Calculated properties

compound, symmetry, case, experimental value, method, remark, result
cubic SrF₂, Fm3̄m, -, "density = 4.18 g/cm³ (CaF2 type), a = 5.78 Å", DFT-PBEsol, -, density ρ 4.355 g/cm3; average nearest-neighbour interatomic distance 2.496 Å; lattice parameter a 5.765 Å; average of the 4 shortest interatomic distances from the F site 2.496 Å
rock-salt PbSe, -, -, "smallest direct gap = 0.29 eV (rocksalt, 300 K)", GW (G0W0@PBEsol), -, "calculated direct gap Eg,dir 0.718 eV"
Ga2CS, P63/mmc, on the lattice of Ti2CS, -, DFT-r2SCAN, -, D(E) averaged from about 0.2 eV below to about 0.2 eV above EF 0.133 states/eV per atom
wurtzite MgS, P63mc, -, MgS (Fm-3m): highest zone-centre phonon = 240 cm⁻¹ (infrared spectroscopy), DFT-PBEsol, without LO-TO splitting, highest optical phonon frequency at Γ 339 cm^-1